First-principles data

Task: estimate the r2SCAN result for AcRh2Ga2 (P4/nmm).
Answer: magnetic moment 0.00 Bohr magnetons per atom

Task: estimate the r²SCAN+rVV10 result for GeI8Pb3 (R-3m).
Answer: volumetric mass density 5.84 g/cm^3, signed distance to the hull of all other phases (positive above) 10 meV atom⁻¹ and cohesive energy 2.70 eV per atom

Task: estimate the HSE06, as a correction to r²SCAN+rVV10 result for a (100)-oriented surface of calcium tin fluoride (CaSnF6) (Fm-3m).
Answer: ionization energy (HSE06) 11.64 eV and HSE06 electron affinity of the most stable surface 3.51 eV

Task: estimate the r2SCAN result for Ge2Hf3Ni4Si2 (Immm).
Answer: volumetric mass density 10.31 g/cm^3, signed distance to the hull of all other phases (positive above) -16 meV atom⁻¹, cohesive energy 5.79 eV per atom and DOS at E_F 0.22 per eV per atom

Q: What does r2SCAN give for a (110)-oriented surface of intermetallic Cu2ZrSn (Fm-3m)?
A: The surface formation energy is 0.95 J m-2.

Task: estimate the r²SCAN+rVV10 result for AgAlSiTe4 (I-4).
Answer: magnetic moment 0.00 Bohr magnetons per atom

Task: estimate the an optimally tuned hybrid (PBE-based, with a spin-orbit correction) result for zinc indium oxide (Zn2In2O5) (R3m).
Answer: excess of the minimum direct energy gap over E_g as predicted by the optimally tuned hybrid 0.00 eV

Task: estimate the HSE06 (on a learned potential's structures, which DFT didn't relax again where its forces were small, with any size correction from that potential's own relaxations, and in HSE06's lattice) result for ordered MgGe0.5Si0.5N2 (I-42m) (ion: Cu, by: interstitial, directions: 1) (remark: here with no correction for the supercell's size).
Answer: copper interstitial migration energy along the most favorable pathway (HSE06) 1.519 eV

In experiments on Ni3Al (Pm-3m), the ordered moment is 0.075 μB (cubic Cu3Au type (L1_2), for Ni, magnetisation) and the saturation moment per atom is 0.0563 μB (magnetization measurement).
Task: estimate the r2SCAN result for γ′-Ni3Al (Pm-3m).
Answer: maximum on-site magnetic moment 0.37 μ_B, J_s 0.24 T, magnitude of the spin polarisation P at the Fermi energy 60 % and FM stabilisation energy against the most favourable competing order 28 meV per magnetic atom

Task: estimate the PBEsol result for scandium titanium nitride (ScTi2N) (Cmmm).
Answer: heat of formation -1.02 eV per atom

Q: What does HSE06 give for scheelite-type AgTcO4 (I41/a)?
A: The heat of formation is -1.04 eV per atom.

Task: estimate the r2SCAN result for potassium calcium bismuth oxide (K3Ca2BiO6) (C2/m).
Answer: V/N 15.7 Å³/atom

Task: estimate the r²SCAN+rVV10, against HSE06's band edges result for a substitutional cobalt impurity at the indium site (CoIn) in zincblende indium monophosphide.
Answer: donor level below the CBM 1.38 eV, energy of the defect's acceptor level (E_VBM = 0) 0.19 eV and ionization energy of the deepest defect level, measured from the nearer band edge 0.19 eV

Q: What does r²SCAN+rVV10 give for Be3Hg12SSe15 (P1) (NSP calculation)?
A: The volumetric mass density is 7.59 g/cm^3 and the cohesive energy is 2.38 eV per atom.

Task: estimate the r²SCAN+U result for rubidium manganese vanadium oxide (Rb2MnV2O7) (P42/mnm).
Answer: magnetic moment 0.00 Bohr magnetons per atom

Task: estimate the r2SCAN result for a (111)-oriented surface of scandium germanide (Sc5Ge2) (C2/c).
Answer: r2SCAN energy change on adsorption of NH3 without dissociation -1.17 eV

Task: estimate the r²SCAN+rVV10 result for Sr8As5I (I-4).
Answer: heat of formation -1.47 eV per atom

Task: estimate the r2SCAN result for the (112) surface of Pd5SnSi (P4/mmm).
Answer: r2SCAN energy change on adsorption of H2S without dissociation -0.88 eV

Q: What does DD-r²SCANH with spin-orbit coupling give for Na4Ge2Se5 (P-1)?
A: The minimum direct energy gap less the fundamental gap with the dielectric-dependent hybrid DD-r²SCANH is 0.04 eV.

Q: What does RPBE give for a (210)-oriented surface of intermetallic CaMgPd (Pnma) (slab: large)?
A: The RPBE adsorption energy of O is -1.56 eV.

Task: estimate the r2SCAN result for vanadium rhodium phosphide (VRhP) (Pnma).
Answer: maximum on-site magnetic moment 1.66 μ_B, J_s 0.00 T and FM stabilisation energy against the most favourable competing order -86 meV per magnetic atom

Q: What does r2SCAN give for a (111)-oriented surface of pyrite-type palladium diantimonide?
A: The surface formation energy is 0.85 J m-2.

Q: What does HSE06 give for LaMgO6SrTa (P21)?
A: The calculated minimum vertical gap between the valence and conduction bands is 5.91 eV and the calculated band gap with SOC is 5.83 eV.

Task: estimate the r2SCAN result for the (100) surface of LiCu7P8N16 (I-4).
Answer: WF 5.33 eV